DFT results

Heusler TiPd$_{2}$Sn
functional: HSE06 hybrid DFT
mean density of states in a window of roughly ±0.2 eV centred on E$_{F}$: 0.428 states/eV per atom
average band velocity magnitude at E$_{F}$: 4.981 10⁵ m/s

ZrRuAuZn [#47]
functional: r2SCAN+rVV10
mean atomic volume: 16.1 A^3/atom

MnBi$_{2}$O$_{6}$ [#162]
functional: HSE06 hybrid DFT
remark: not the ground state; doubtful
elastic stiffness constant C$_{44}$: 37.86 GPa
maximum phonon frequency at Γ (simulation cell): 586.8 cm⁻¹
Hill-averaged Poisson ratio: 0.322
longitudinal acoustic velocity (polycrystalline average): 4.610 km/s
S-wave velocity of the polycrystalline material: 2.361 km/s
elastic Debye temperature θ$_{D}$: 332.4 K

MgScAu$_{2}$Si$_{2}$ [#187]
functional: MACE-MPA-0 (machine-learned potential)
elastic stiffness constant C$_{44}$: 34.66 GPa
Hill-averaged Poisson ratio: 0.320
longitudinal acoustic velocity (polycrystalline average): 4.203 km/s
S-wave velocity of the polycrystalline material: 2.162 km/s
elastic Debye temperature θ$_{D}$: 276.6 K

lanthanum orthoantimonate [#88]
functional: DFT (PBEsol)
remark: without LO-TO splitting
maximum zone-center phonon frequency (no LO-TO splitting): 708 cm⁻¹

Sr$_{2}$HfTe$_{4}$ [#55]
functional: DFT (PBEsol)
calculated E$_{g}$^dir: 0.225 eV

HfNb$_{3}$ [#225]
functional: HSE06 hybrid DFT
mean density of states in a window of roughly ±0.2 eV centred on E$_{F}$: 1.277 states/eV per atom
average band velocity magnitude at E$_{F}$: 5.523 10⁵ m/s

Zr$_{2}$SSe$_{2}$Te [#156]
functional: r2SCAN+rVV10
remark: doubtful: it includes the strain energy of another functional's geometry
ΔH$_{f}$: -1.51 eV per atom

K$_{2}$N$_{3}$Br [#127]
functional: HSE06 hybrid DFT
calculated band gap E$_{g}$: 4.99 eV

InAl$_{2}$N$_{3}$ [#44]
functional: DFT (PBEsol)
ΔH$_{f}$: -0.94 eV per atom

Hg$_{3}$ZnSeTe$_{3}$ [#25], +1.6% (001) biaxial strain
functional: GAM
mean atomic volume: 36.1 A^3/atom

PbCd$_{5}$S$_{6}$ [#146]
functional: r2SCAN meta-GGA
total (electronic + ionic) dielectric constant: 10.3

CdN$_{6}$ [#5]
functional: r2SCAN meta-GGA
electron effective mass m*: 0.79 mₑ

Sr3Ti2SnO9 [P-3m1]
functional: DFT (PBEsol)
Voigt–Reuss–Hill shear modulus: 105.3 GPa
VRH-averaged elastic modulus E: 263.1 GPa
elastic stiffness constant C$_{11}$: 313.4 GPa
elastic stiffness constant C$_{12}$: 105.7 GPa
elastic stiffness constant C$_{13}$: 109.3 GPa

LuIn$_{2}$S$_{4}$ [#74]
functional: DFT (PBEsol)
ΔH$_{f}$: -1.03 eV per atom

Zn$_{2}$Sb [#194]
functional: MACE-MPA-0 (machine-learned potential)
mean atomic volume: 21.1 A^3/atom

BaSr$_{2}$ZrAl$_{2}$O$_{9}$ [#164]
functional: HSE06 hybrid DFT
mean atomic volume: 12.2 A^3/atom

In3Al2PSb4 [R3m]
functional: r2SCAN meta-GGA
ΔH$_{f}$: -0.26 eV per atom

ordered WSe$_{1.5}$Te$_{0.5}$ [#156], -3% (0001) biaxial strain
functional: GW (G₀W₀@PBEsol)
calculated E$_{g}$^dir: 1.683 eV

CuAgZnGeS$_{4}$ [#82]
functional: PBEsol+D3(BJ)
calculated band gap E$_{g}$: 0.44 eV

Pb$_{5}$SnS$_{5}$Se [#156], +2.4% (0001) biaxial strain
functional: DFT-LDA
total energy per atom referenced to zero strain: 7.652 meV per atom
average in-plane normal stress (+ tensile, − compressive): 1.957 GPa

Heusler MnPd$_{2}$In
functional: DFT-LDA
mean density of states in a window of roughly ±0.2 eV centred on E$_{F}$: 0.503 states/eV per atom
average band velocity magnitude at E$_{F}$: 6.236 10⁵ m/s
spin polarisation in the vicinity of the Fermi level: -25.92 %
maximum local spin moment: 3.660 Bohr magnetons
measured: ordered moment = 4.3 μB (powder, for Mn, neutron diffraction)

LaCo$_{2}$Sn$_{2}$B [#123]
functional: AM05
remark: doubtful: it includes the strain energy of another functional's geometry
ΔH$_{f}$: -0.31 eV per atom

NiPt$_{3}$As$_{8}$ [#148]
functional: SevenNet-l3i5 (machine-learned potential)
ΔH$_{f}$: -0.46 eV per atom

BaMgC$_{2}$O$_{6}$ [#148]
functional: r2SCAN+D4
total (electronic + ionic) dielectric constant: 9.9

Ag$_{2}$MgI$_{4}$ [#111]
functional: DFT (PBEsol)
electron effective mass m*: 0.23 mₑ

MnRu$_{2}$Sb [#166]
functional: DFT (PBEsol)
mean density of states in a window of roughly ±0.4 eV centred on E$_{F}$: 0.565 states/eV per atom
maximum phonon frequency at Γ (simulation cell): 231.8 cm⁻¹
maximum local spin moment: 3.554 Bohr magnetons
measured: MnRu2Sb (Fm-3m): ordered moment = 4.4 μB (for Mn, neutron diffraction)

Ca$_{2}$Pd [#140]
functional: r2SCAN meta-GGA
mean atomic volume: 27.4 A^3/atom

CuO [P42/mmc], -1.2% uniaxial strain along [001]
functional: r2SCAN meta-GGA
basal-plane ρ$_{e}$-ph at 300 K: 48.17 uOhm cm
phonon-limited resistivity along the c axis at 300 K: 25.23 uOhm cm
electron-phonon coupling constant λ: 0.488
electron mean free path at 300 K: 3.410 nm

Ca$_{2}$LaNbO$_{6}$ [#87]
functional: r2SCAN meta-GGA
remark: doubtful
orientationally averaged effective hole mass (harmonic average): 1.583 mₑ

InGa$_{5}$Bi$_{6}$ [#156], under biaxial strain of -3% in the (0001) plane, other dimensions fixed
functional: PET-OMAD-S (machine-learned potential)
remark: without LO-TO splitting
maximum zone-center phonon frequency (no LO-TO splitting): 188 cm⁻¹

BaAuZnGa$_{2}$ [#119]
functional: DFT-LDA
mean density of states in a window of roughly ±0.2 eV centred on E$_{F}$: 0.608 states/eV per atom